Calculated properties

LuAlO3 (LuAP) (R3c, No. 161)
functional: PBE
remark: without LO-TO splitting
highest optical phonon frequency at Γ: 715 cm^-1

NaNO2 (Imm2)
functional: PBEsol
remark: without LO-TO splitting
highest optical phonon frequency at Γ: 1337 cm^-1
expt.: highest zone-centre phonon = 1320 cm⁻¹ (ferroelectric, 298 K, A1 internal mode nu1, only TO modes listed)

InAl5P3As3 (Cm, No. 8)
functional: PET-MAD-S 1.6 (machine-learned potential)
remark: without LO-TO splitting
highest optical phonon frequency at Γ: 430 cm^-1

Ga2PAs (P3m1, No. 156), at a pressure of 1.5 GPa
functional: CHGNet 0.3.0 (machine-learned potential)
remark: without LO-TO splitting
highest optical phonon frequency at Γ: 271 cm^-1

chalcopyrite CuGaSe2 (I-42d)
functional: r2SCAN
remark: without LO-TO splitting
highest optical phonon frequency at Γ: 245 cm^-1
expt.: highest zone-centre phonon = 257 cm⁻¹ (polarised infrared reflectivity)

tetragonal perovskite barium titanate, [001] axis strained uniaxially by +0.8%
functional: PBE
remark: without LO-TO splitting
highest optical phonon frequency at Γ: 583 cm^-1
expt.: unstrained BaTiO3 (tetragonal perovskite, P4mm): highest zone-centre phonon = 520 cm⁻¹ (powder, 300 K, Raman spectroscopy)

AlN (aluminum nitride), [0001] axis strained uniaxially by -0.8%
functional: PBE
remark: without LO-TO splitting
highest optical phonon frequency at Γ: 712 cm^-1
expt.: AlN (F-43m): highest zone-centre phonon = 646 cm⁻¹ (film, infrared spectroscopic ellipsometry)

titanium indium aluminum nitride Ti4InAlN2 (P-6m2, No. 187)
functional: MACE-MPA-0 (machine-learned potential)
remark: without LO-TO splitting
highest optical phonon frequency at Γ: 513 cm^-1

scandium gallium aluminum nitride ScGaAlN3 (P3m1, No. 156)
functional: PBEsol
remark: without LO-TO splitting
highest optical phonon frequency at Γ: 701 cm^-1

hcp Re (P63/mmc), +2% biaxial strain in the (11-20) plane
functional: EAM (force field)
remark: without LO-TO splitting
highest optical phonon frequency at Γ: 237 cm^-1

magnesium hafnium silicide MgHf11Si8 (P4/m, No. 83)
functional: PET-OMat-S (machine-learned potential)
remark: without LO-TO splitting
highest optical phonon frequency at Γ: 414 cm^-1

magnesium zinc oxide MgZn3O4 (Pmm2, No. 25)
functional: BLYP
remark: without LO-TO splitting
highest optical phonon frequency at Γ: 526 cm^-1